Calculated properties

In₈NiEu₂ in P4/mmm by PBE+U => mean atomic volume 25.2 Å^3/atom
AlGaAs2 in P-4m2, +0.8% biaxial strain in the (001) plane by GFN1-xTB (tight binding) => mean atomic volume 23.0 Å^3/atom
gamma''-Ni₃Nb in I4/mmm by PBEsol => mean atomic volume 11.9 Å^3/atom [measured: volume 12.14 Å³/atom (diffraction)]
ordered Sn₂.₂₅Si₀.₇₅O₄ in C222, -3% biaxial strain parallel to (001) by r2SCAN => mean atomic volume 13.7 Å^3/atom
SnGe₂Te₃ in I4/mmm, at p = 3 GPa by PET-OMat-S (machine-learned potential) => mean atomic volume 27.4 Å^3/atom
ordered MoS₀.₇₅Te₁.₂₅ in Pm by vdW-DF-cx => mean atomic volume 23.7 Å^3/atom
CoSBr in Pmmn by optB88-vdW => mean atomic volume 20.1 Å^3/atom
Co₂MoB₄ in Immm, -3% biaxial strain parallel to (010) by PET-MAD-S 1.6 (machine-learned potential) => mean atomic volume 7.7 Å^3/atom [measured: unstrained Co2MoB4 (Immm): volume 8.34 Å³/atom (diffraction)]
ordered Na₀.₅K₀.₅Cl in P4/mmm by WC => mean atomic volume 26.8 Å^3/atom
HfZr2VN2 in Amm2 by SevenNet-l3i5 (machine-learned potential) => mean atomic volume 14.6 Å^3/atom
ZnHg₄SeTe₄ in I4̄ by SevenNet-l3i5 (machine-learned potential) => mean atomic volume 34.1 Å^3/atom
Zr4InAlC2 in P-6m2 by PW91 => mean atomic volume 17.9 Å^3/atom
ZnMn₃F₈ in P4̄2m by SevenNet-0 (machine-learned potential) => mean atomic volume 12.2 Å^3/atom
Cd₆Se₃TeS₂ in P2 by PBEsol => mean atomic volume 24.7 Å^3/atom
NiAs-type magnesium telluride by LDA => mean atomic volume 25.6 Å^3/atom [measured: MgTe (P63mc): volume 32.42 Å³/atom (diffraction)]
rocksalt niobium nitride by rSCAN => mean atomic volume 10.6 Å^3/atom [measured: volume 10.52 Å³/atom (diffraction)]